Calculated properties

formula; symmetry; case; theory; result; measured
magnesium hexafluorogermanate (MgGeF6); P-31c, no. 163; -; HSE06; "calculated direct band gap 8.525 eV; median photon energy hν for optical transitions 17.94 eV"; -
Hg3BeSeTe3; Amm2, no. 38; at a pressure of 1 GPa; B3PW91; "calculated direct band gap 0.902 eV; median photon energy hν for optical transitions 4.445 eV"; -
PdNiK4S4; C2/m, no. 12; (001) plane strained biaxially by -3.6%; SCAN; calculated direct band gap 1.494 eV; -
Cs2H2Te; C2/c; -; sX-LDA; calculated direct band gap 3.121 eV; -
cadmium gallate (CdGa2O4); R3m, no. 160; -; WC; calculated direct band gap 0.836 eV; CdGa2O4 (Fd-3m): band gap 3.5 eV (powder, diffuse reflectance)
AgLa5S8; I-4, no. 82; (100) plane strained biaxially by +0.8%; r²SCAN; calculated direct band gap 2.289 eV; -
Si4H11NO2Te; Pmn21, no. 31; -; HSE06+D3(BJ); calculated direct band gap 4.102 eV; -
molybdenum trisulfide (MoS3); Pnma, no. 62; (001) plane strained biaxially by -1.2%; HSE06; calculated direct band gap 1.834 eV; -